Calculated properties

[DFT (PBE)] SmTe in Fm-3m: mean atomic volume = 31 A^3/atom
[r2SCAN+rVV10] LuTh2H6 in I4/mmm: mean atomic volume = 12 A^3/atom
[r2SCAN meta-GGA] Zr₄Ti₃Cu₆ in R-3m: mean atomic volume = 16 A^3/atom
[r2SCAN meta-GGA] UFeB₂ in Pnma: mean atomic volume = 11 A^3/atom
[r2SCAN meta-GGA] TlS in Pna2₁: mean atomic volume = 29 A^3/atom [experimental value: TlS (I4/mcm): volume = 25.76 Å³/atom (diffraction)]
[r2SCAN+U] Li₆Mn₃O₂F₈ in Pm: mean atomic volume = 10 A^3/atom
[r2SCAN meta-GGA] KNaMgO₂ in C2/c: mean atomic volume = 15 A^3/atom
[r2SCAN+U] Cr₂V₈O₁₁ in P-1: mean atomic volume = 10 A^3/atom